First-principles data

When Ba₂PdF₆ [I4/mmm, tetragonal] is calculated with LDA (remark: doubtful: a missing or small moment may come from starting with too little spin, or none), the N(E) within ~0.2 eV of EF is 0.158 states/eV per atom.

When ordered NbMo₀.₅W₀.₅S₃Se [P1, triclinic] ((001) plane strained biaxially by -3%) is calculated with GFN1-xTB (tight binding), the volume per atom is 16.0 Å³ per atom.

When SrCu2SiS4 [P-42c] (at 6 GPa) is calculated with PBEsol+D3(BJ), the calculated Eg is 0.92 eV. Measurements on SrCu2SiS4 (trigonal) at ambient pressure find a band gap of 3.4 eV.

We ran PBEsol+SOC on FePd6Ni [P4/mmm] and found that its magnetization M is 0.70 μB/atom.

We ran r2SCAN on α-TiAu ((001) plane strained biaxially by -1%) and found that its volume per atom is 16.7 Å³ per atom. As measured, unstrained TiAu (Pm-3m) has a volume of 17.23 Å³/atom (diffraction).

We ran HSE06 on YScCO [P6₃mc, hexagonal] and found that its calculated Eg is 2.20 eV.

When MgCo₂Sn [P4/mmm, tetragonal] is calculated with LDA (remark: without LO-TO splitting), the ω_max(Γ) is 334 cm⁻¹.

We ran HSE06 on HgInAsSe [R3m, rhombohedral] (remark: doubtful: it includes the strain energy of another functional's geometry) and found that its heat of formation is -0.36 eV per atom.

When RuRhCo6 [Pmm2] (+1% biaxial strain in the (001) plane) is calculated with PET-OMat-S (machine-learned potential), the energy relative to the unstrained structure is 2.668 meV/atom and the average in-plane normal stress (+ tensile, − compressive) is 3.587 GPa.

When Al2H2FBr3 [P3m1] is calculated with HSE06+D3, the volume per atom is 15.7 Å³ per atom.

When Cu2Ga2SiGeSe8 [C2] is calculated with SevenNet-0+D3(BJ) (machine-learned potential), the incompressibility is 41 GPa.

When PtNO₂F₆ [Cmmm, orthorhombic] is calculated with LDA, the N(E) within ~0.2 eV of EF is 0.842 states/eV per atom, the spin polarisation of the electronic states near the Fermi level is -36.64 % and the maximum site-projected spin moment is 0.232 μB.

We ran optB88-vdW on Mo₂CrRuN₄ [P-3m1, trigonal] and found that its N(E) within ~0.2 eV of EF is 0.751 states/eV per atom.

We ran PET-OMat-S (machine-learned potential) on WIrCo₂ [Cmcm, orthorhombic] and found that its volume per atom is 12.7 Å³ per atom.

When CO₂ [P4₂/mnm, tetragonal] is calculated with rVV10, the calculated direct band gap is 6.697 eV.

When Ba₃EuTi₄O₁₀ [I4/mmm, tetragonal] is calculated with HSE06, the N(E) within ~0.4 eV of EF is 0.187 states/eV per atom, the spin polarisation of the electronic states near the Fermi level is 44.02 % and the maximum site-projected spin moment is 6.907 μB.